1. tetragonal bismuth scandium aluminum oxide Bi2ScAlO6 [P4/mmm, #123]: r2SCAN meta-GGA cell volume per atom 12 Å³/atom
2. tetragonal potassium lanthanum hafnium oxide KLaHf2O6 [P4/mmm, #123]: GGA-PBEsol theoretical minimum direct energy gap 3.638 eV
3. tetragonal sodium lithium bromide NaLiBr2 [P4/mmm, #123]: GW (G₀W₀@PBE) theoretical minimum direct energy gap 6.942 eV
4. pre-perovskite PbTiO3 [I4/m, #87], +1% isotropic strain within the (001) plane: CHGNet 0.3.0 (machine-learned potential) cell volume per atom 16 Å³/atom; vs lab value: unstrained PbTiO3 (I4/m): volume 14.65 Å³/atom (293 K, diffraction)
5. D023 ZrAl3 [I4/mmm, #139], -1% isotropic strain within the (001) plane: GGA-PBEsol density of electronic states g(E) within roughly 0.2 eV on either side of the Fermi level 0.258 states/eV per atom, E_strain 2.895 meV/atom, mean in-plane normal stress in the tension-positive convention -2.824 GPa
6. γ′-Fe4C, +1.6% strain applied along the [110] axis: AM05 density of electronic states g(E) within roughly 0.2 eV on either side of the Fermi level 1.022 states/eV per atom, DOS spin polarization near EF -74.06 %, highest spin moment of any atom 3.036 μB
7. α-quartz SiO2 [P3221], at 20 GPa: non-SCC DFTB (tight binding) cell volume per atom 9 Å³/atom; vs lab value: SiO2 (P3221) at ambient pressure: volume 12.55 Å³/atom (diffraction)
8. trigonal ScInSiS [P3m1, #156]: PBE+D3(BJ) density ρ 3.816 g cm⁻³, ⟨dNN⟩ 2.560 Å, unit-cell parameter a 4.367 Å, cell length c 5.794 Å, ⟨d⟩ from the Si site to its 4 NNs 2.657 Å
9. orthorhombic strontium ruthenium oxide SrRuO3 [Pnma, #62], shear strain of +3% between the [010] and [001] directions: GGA-PBE density of electronic states g(E) within roughly 0.4 eV on either side of the Fermi level 0.467 states/eV per atom, DOS spin polarization near EF -32.64 %, highest spin moment of any atom 1.364 μB; vs lab value: unstrained SrRuO3 (perovskite, Pnma): ordered moment 1.4 μB (for Ru, neutron diffraction)
10. orthorhombic niobium molybdenum nitride NbMoN2 [Imm2, #44], -1.5% isotropic strain within the (001) plane: MACE-MPA-0 (machine-learned potential) E_strain 10.32 meV/atom, mean in-plane normal stress in the tension-positive convention -10.61 GPa
11. trigonal CuIn2 intermetallic [P-3m1, #164], 2 GPa: GGA-PBEsol cell volume per atom 19 Å³/atom
12. trigonal magnesium cadmium zinc sulfide MgCd2ZnS4 [P3m1, #156]: PW91 harmonic average of the effective mass of holes over crystal directions 0.457 m_e
13. aluminum nitride AlN, two-dimensional crystal: rSCAN (remark: doubtful) lowest ω_opt(Γ) (< 0 if imaginary) 441.9 1/cm
14. orthorhombic tantalum silicide TaSi2 [Fddd, #70]: GGA-PBE (remark: doubtful: it includes the strain energy of another functional's geometry) E_f -0.4 eV per atom; vs lab value: TaSi2 (P6222): formation enthalpy -27.9 kcal/mol (298 K)
15. PbSbAsO6 [P-31c], -2.4% biaxial strain in the (0001) plane: GGA-PBEsol theoretical minimum direct energy gap 2.762 eV
16. TiNbCo4 [Pmma], +2.4% biaxial strain in the (010) plane: GGA-PBEsol (remark: doubtful) magnetization M 0.3 μ_B/atom
17. HfS2 [Fm-3m]: GGA-PBEsol cell volume per atom 19 Å³/atom
18. trigonal ytterbium aluminum antimonide YbAl2Sb2 [P-3m1, #164]: GGA-PBEsol E_f -0.3 eV per atom
19. orthorhombic Tl5RbCl5Br [Pmmm, #47], -2.4% isotropic strain within the (001) plane: GLLB-SC theoretical minimum direct energy gap 4.538 eV
20. monoclinic magnesium zinc oxide MgZnO2 [Cm, #8], shear strain of +3% between the [100] and [010] directions: PET-MAD-S 1.6 (machine-learned potential) E_strain 1.591 meV/atom, τ 1.395 GPa
21. monoclinic Ge2Si5 [Cm, #8], 1 GPa: GGA-PBEsol maximum first-shell Si–neighbour separation r_max 2.403 Å, relative change in volume ΔV/V0 -1.115 %
22. hexagonal chromium tungsten nitride CrWN2 [P-6m2, #187]: DFT-LDA magnetization M 0.0 μ_B/atom
23. natroxalate (NaCO2), -0.5% strain applied along the [010] axis: PET-OMAD-S (machine-learned potential) E_strain 0.078 meV/atom, uniaxial stress σ (positive in tension) -0.417 GPa
24. trigonal thallium vanadium oxide Tl4V2O7 [P-3m1, #164]: PET-MAD-S 1.6 (machine-learned potential) cell volume per atom 18 Å³/atom; vs lab value: volume 18.17 Å³/atom (293 K, diffraction)
25. YScO3 [R-3c]: GGA-PBE theoretical minimum direct energy gap 3.823 eV
26. rhombohedral lithium gallium selenide LiGaSe2 [R3m, #160], shear strain of +2.4% between the [1-100] and [0001] directions: GGA-PBE E_strain 0.440 meV/atom, τ 0.233 GPa
27. HfZrO4 [P4/mmm], at 2 GPa: mBJ average electron effective mass 1.16 m_e
28. rhombohedral RhPt intermetallic [R-3m, #166]: GGA-PBE cell volume per atom 15 Å³/atom
29. monoclinic Sn8S2Se5Te [Pm, #6], at the lattice parameters of Ge8S2Se5Te: rev-vdW-DF2 density of electronic states g(E) within roughly 0.4 eV on either side of the Fermi level 0.094 states/eV per atom
30. Zn2CrGe2 [Imm2]: GGA-PBEsol E_f 0.2 eV per atom
31. HfTaV2Si4 [Pmmm]: r2SCAN meta-GGA theoretical VBM–CBM gap 0.0 eV
32. Sn2Cd2S3Te, two-dimensional crystal: rev-vdW-DF2 density of electronic states g(E) within roughly 0.2 eV on either side of the Fermi level 0.201 states/eV per atom